Within r2SCAN+rVV10 with independent particles and HSE06's gap, where absorption reaches 1 per μm, Cs₂CdGe₃Se₈ (P2₁2₁2₁) (geometry from r2SCAN plus rVV10 nonlocal correlation) is found to have a calculated E_g^opt of 2.51 eV. Measurements on it find a band gap of 2.49 eV (orthorhombic).
Within BLYP, CuV₂S₄ (Fd-3m) is found to have a calculated bandgap energy of 0.00 eV. In the lab, CuV2S4 (Fd-3m) shows a band gap of 0 eV (spinel, a metal, no gap).
CsCl-type TmCd (Pm-3m) was studied in vdW-DF-cx, where its polycrystalline shear modulus G equals 30.8 GPa, its E_iso equals 80.5 GPa, its polycrystalline Poisson's ratio ν equals 0.306, its c11 equals 88.6 GPa, its c12 equals 59.3 GPa and its c13 equals 59.3 GPa.
Within vdW-DF3-opt2, L12 FeNi3 (Pm-3m) is found to have a polycrystalline shear modulus G of 101 GPa, an E_iso of 261 GPa, a polycrystalline Poisson's ratio ν of 0.293, a c11 of 296 GPa, a c12 of 166 GPa and a c13 of 166 GPa. In experiments on it, the C11 is 246 GPa (298 K) and the C12 is 148 GPa (298 K).
Within HSE06, BaY₂ZnO₅ (Pnma) is found to have a calculated bandgap energy of 4.75 eV.
Within optB86b-vdW, beta-FeB (Pnma) is found to have a polycrystalline shear modulus G of 139 GPa, an E_iso of 361 GPa, a polycrystalline Poisson's ratio ν of 0.297, a c11 of 380 GPa, a c12 of 259 GPa and a c13 of 194 GPa. Experimentally, it has a Young's modulus of 343 GPa (298 K) and a Poisson's ratio of 0.15.
Ta4AlC3 (P63/mmc) was studied in PBEsol (remark: without LO-TO splitting), where its highest optical phonon frequency at Γ equals 726 1/cm. In the lab, Ta4AlC3 (P63/mmc) shows a highest zone-centre phonon of 685 cm⁻¹ (α, highest Raman-active mode, E1g, Raman spectroscopy).
B2 ScPt (Pm-3m) was studied in PBE, where its enthalpy of formation equals -1.22 eV atom⁻¹. As measured, it has a formation enthalpy of -209.6 kJ/mol.
Within revTPSS, delafossite CuInO2 (R-3m) is found to have an enthalpy of formation of -1.08 eV atom⁻¹.
Within r2SCAN, orthorhombic Sb₂Se₃ (Pnma) is found to have a calculated bandgap energy of 1.16 eV. Measurements on it find a band gap of 1.2 eV (orthorhombic).
Within LAK, PbB₄O₇ (Pmn2₁) is found to have an enthalpy of formation of -2.39 eV atom⁻¹. In experiments on it, the formation enthalpy is -2858 kJ/mol (298 K).
MnAl₂O₄ spinel was studied in LDA, where its compression modulus equals 209 GPa. In the lab, it shows a bulk modulus of 200 GPa (single crystal, Brillouin scattering).
Within r2SCAN, CsCdAuS₂ (Cmme) is found to have a volume per atom of 28.8 Å3/atom. Measurements on CsCdAuS2 (Cmme) find a volume of 27.93 Å³/atom (diffraction).
Within MS2, MoBr₃ (Pmmn) is found to have an enthalpy of formation of -0.66 eV atom⁻¹. In the lab, MoBr3 (phase not stated) shows a formation enthalpy of -284 kJ/mol (298 K).
ottemannite Sn₂S₃ was studied in B3LYP (remark: it relaxed far from the starting structure), where its enthalpy of formation equals -0.40 eV atom⁻¹. Experimentally, Sn2S3 (Pnma) has a formation enthalpy of -263.6 kJ/mol (orthorhombic, 298 K).
Ruddlesden-Popper Sr₂TiO₄ (I4/mmm) was studied in PBE0, where its high-frequency dielectric constant equals 4.18. In experiments on it, the electronic permittivity is 4.5 (powder, infrared reflectivity fit).
argutite (GeO₂) was studied in vdW-DF3-opt2, where its polycrystalline shear modulus G equals 128 GPa, its E_iso equals 322 GPa, its polycrystalline Poisson's ratio ν equals 0.258, its c11 equals 280 GPa, its c12 equals 171 GPa and its c13 equals 159 GPa. When it is measured, the shear modulus is 150.8 GPa (rutile structure, 298 K, isotropic average), the Young's modulus is 378 GPa (tetragonal, isotropic average), the Poisson's ratio is 0.26 (tetragonal), the C11 is 337.2 GPa (rutile structure, 298 K), the C12 is 188.2 GPa (rutile structure, 298 K) and the C13 is 187.4 GPa (rutile structure, 298 K).
Within PBEsol, θ-CuAl2 (I4/mcm) is found to have a compression modulus of 110 GPa. Experimentally, it has a bulk modulus of 117 GPa (powder, equation of state fit).
antifluorite Mg₂Ge was studied in optB86b-vdW, where its volume per atom equals 21.6 Å3/atom.
Within HSE06, Er₃Al₅O₁₂ garnet is found to have an a-axis length of 11.931 Å. In experiments on it, a = 11.993 Å (293 K, diffraction).
Within AFQMC, under hydrostatic pressure, gamma-Ge₃N₄ (structure relaxed at the r²SCAN level) (remark: in a supercell of 14 atoms, carried to the infinite crystal by the RPA) is found to have a compression modulus of 255 GPa. As measured, it has a bulk modulus of 322 GPa (laser ultrasonics).
TlTaS₃ (Pnma) (structure relaxed at the r²SCAN level) was studied in PBEsol-1/2, where its calculated minimum direct band gap equals 1.48 eV. Experiment gives it an optical gap of 0.78 eV (at an unstated temperature).
Within HSEsol, Pt₂Al₃ (P-3m1) is found to have a volume per atom of 15.7 Å3/atom.
Within r2SCAN+rVV10, monoclinic GaTe (C2/m) (remark: without LO-TO splitting) is found to have a highest optical phonon frequency at Γ of 285 1/cm. Measurements on it find a highest zone-centre phonon of 284 cm⁻¹ (Raman scattering).
α-AlO(OH) was studied in SCAN, where its a-axis length equals 9.390 Å, its unit cell dimension b equals 2.836 Å and its c lattice constant equals 4.383 Å. In the lab, AlO(OH) (Pnma) shows a = 9.425, b = 2.845, c = 4.401 Å (diffraction, on the paper's own axes).
filled skutterudite PrRu₄P₁₂ was studied in LAK, where its c33 equals 289 GPa, its c44 equals 111 GPa and its c66 equals 111 GPa.
Within PBE, NbPt3 (P21/m) is found to have a volume per atom of 15.9 Å3/atom. In the lab, it shows a volume of 15.35 Å³/atom (diffraction).
Ru₂VGe (Fm-3m) was studied in SCAN, where its local spin moment on V equals 0.97 μB.
Within PBE+U, Mn₂ZnAs₂ (P-3m1) is found to have a local spin moment on Mn of 4.35 μB.
Within vdW-DF-cx, zinc-blende GaAs (F-43m) is found to have a TO(Γ) frequency of 261 1/cm. Measurements on it find a zone-centre TO phonon of 8.06 THz (cubic).
defect chalcopyrite ZnGa2Se4 (I-4) was studied in HSE06+D3, where its a-axis length equals 5.479 Å and its c lattice constant equals 10.770 Å. In experiments on it, a = 5.496, c = 10.99 Å (defect chalcopyrite, 298 K, structure assignment uncertain).
Within rev-vdW-DF2, D03 Fe₃Ga is found to have a volume per atom of 11.7 Å3/atom. Measurements on Fe3Ga (Pm-3m) find a volume of 12.67 Å³/atom (diffraction).